Computed values

[HSE06 hybrid DFT] Cu2CdIn2Se5 in P1, neutral Se vacancy (site 5 of 5), 30-atom cell: calculated largest gap near E_F = 1.173 eV, calculated electronic gap between occupied and empty levels = 1.173 eV
[GW (G0W0@r²SCAN)] tetragonal AgIn5Te8 in P-42m, no. 111: calculated largest gap near E_F = 1.054 eV, calculated electronic gap between occupied and empty levels = 1.054 eV; vs expt.: band gap 1.11 eV (optical)
[HSE06 hybrid DFT] beta-AgAlO2: calculated largest gap near E_F = 2.376 eV, calculated electronic gap between occupied and empty levels = 2.376 eV; vs expt.: band gap 2.95 eV (powder)
[HSE06 hybrid DFT] monoclinic ordered Ga0.2Al0.8P0.4As0.6 in Cm, no. 8, Al-site Ge (site 3 of 4), substituted fraction x = 1/12: calculated largest gap near E_F = 1.791 eV, calculated electronic gap between occupied and empty levels = 0.000 eV
[HSE06 hybrid DFT] tetragonal MgMnSe2O8 in I-4m2, no. 119, neutral O vacancy (site 2 of 2), 36 atoms/cell: calculated largest gap near E_F = 3.503 eV, calculated electronic gap between occupied and empty levels = 3.503 eV, total magnetization of the cell = 15 μB, highest spin moment of any atom = 4.623 μB
[LAK] rhombohedral CdSn3Se4 in R-3m, no. 166, neutral Cd-on-Sn antisite defect (site 2 of 2), 32 atoms/cell: calculated largest gap near E_F = 0.236 eV, calculated electronic gap between occupied and empty levels = 0.236 eV
[HSE06 hybrid DFT] rock-salt PbSe in Fm-3m: calculated largest gap near E_F = 0.801 eV, calculated electronic gap between occupied and empty levels = 0.801 eV; vs expt.: band gap 0.27 eV (powder, diffuse reflectance)
[HSE06 hybrid DFT] vacancy-ordered double perovskite Cs2TeBr6 in Fm-3m, no. 225, Br-site Se, substituted fraction x = 1/24: calculated largest gap near E_F = 1.887 eV, calculated electronic gap between occupied and empty levels = 0.749 eV, total magnetization of the cell = 1 μB, highest spin moment of any atom = 0.277 μB; vs expt.: undoped Cs2TeBr6 (Fm-3m): optical gap 2.68 eV (powder, UV-visible absorption)
[WC] tetragonal Cs2TaOCl5 in I4mm, no. 107: calculated largest gap near E_F = 2.585 eV, calculated electronic gap between occupied and empty levels = 2.585 eV
[r²SCAN+rVV10] WMoSTe3 in Cm, As substituting for Te (site 1 of 3), 1 in 12 (remark: doubtful): calculated largest gap near E_F = 0.281 eV
[DD-RSH-CAM+SOC] monoclinic Al3B3P4As2 in Cm, no. 8, Al-site In (site 1 of 3), substituted fraction x = 1/6: calculated largest gap near E_F = 0.917 eV, calculated electronic gap between occupied and empty levels = 0.917 eV
[DSH] rhombohedral BaMgS2O8 in R-3, no. 148, S-site Te, substituted fraction x = 1/8: calculated largest gap near E_F = 8.024 eV, calculated electronic gap between occupied and empty levels = 8.024 eV
[AM05] monoclinic AgHgPS4 in Pc, no. 7, neutral P vacancy, 28 atoms/cell: calculated largest gap near E_F = 1.122 eV, calculated electronic gap between occupied and empty levels = 0.000 eV; vs expt.: undoped AgHgPS4 (Pc): band gap 2.63 eV (optical band gap)
[HSE06 hybrid DFT] tetragonal AgGaSnS4 in I-4, no. 82, Sn-site In, substituted fraction x = 1/5: calculated largest gap near E_F = 2.564 eV, calculated electronic gap between occupied and empty levels = 0.000 eV
[HSE06 hybrid DFT] trirutile Ta2VO6, Ta-site Ru, substituted fraction x = 1/8 (remark: not the ground state): calculated largest gap near E_F = 1.081 eV, calculated electronic gap between occupied and empty levels = 1.081 eV, total magnetization of the cell = 9 μB, highest spin moment of any atom = 2.237 μB
[r²SCAN+rVV10] monoclinic CuZnP2O7 in C2, no. 5, O-site N (site 1 of 4), substituted fraction x = 1/28: calculated largest gap near E_F = 2.703 eV, calculated electronic gap between occupied and empty levels = 0.543 eV
[HSE06 hybrid DFT] BaCaTe4 in P4/nbm, Sr substituting for Ca, 1 in 8: calculated largest gap near E_F = 0.930 eV, calculated electronic gap between occupied and empty levels = 0.930 eV
[HSE06 hybrid DFT] triclinic Na4NiTeO6 in P-1, no. 2, neutral Na vacancy (site 5 of 5), 48 atoms/cell: calculated largest gap near E_F = 2.205 eV, calculated electronic gap between occupied and empty levels = 2.205 eV, total magnetization of the cell = 7 μB, highest spin moment of any atom = 1.736 μB
[r2SCAN meta-GGA] GaAl5P5As in Pm: calculated largest gap near E_F = 1.760 eV, calculated electronic gap between occupied and empty levels = 1.760 eV
[r²SCAN+D3(BJ)-ATM] orthorhombic Cs3ReO5 in Cmcm, no. 63, O-site S (site 3 of 3), substituted fraction x = 1/20: calculated largest gap near E_F = 2.331 eV, calculated electronic gap between occupied and empty levels = 2.331 eV
[r2SCAN meta-GGA] monoclinic In3GaAl2Sb6 in P2, no. 3: calculated largest gap near E_F = 0.615 eV, calculated electronic gap between occupied and empty levels = 0.615 eV
[r²SCANh] ilmenite-type ZnSnO3 in R-3, no. 148, Zn-site Te, substituted fraction x = 1/8: calculated largest gap near E_F = 1.919 eV, calculated electronic gap between occupied and empty levels = 1.919 eV; vs expt.: undoped ZnSnO3 (R-3): optical gap 3.7 eV (at an unstated temperature, by optical absorption)
[HSE06 hybrid DFT] monoclinic Mg4Cd4S2AsTe5 in C2, no. 5, far configuration: calculated largest gap near E_F = 1.057 eV, calculated electronic gap between occupied and empty levels = 0.514 eV, total magnetization of the cell = 2 μB, highest spin moment of any atom = 0.335 μB
[PBEsol+D3(BJ)] rhombohedral Al5B2P2As5 in R3m, no. 160: calculated largest gap near E_F = 0.386 eV, calculated electronic gap between occupied and empty levels = 0.386 eV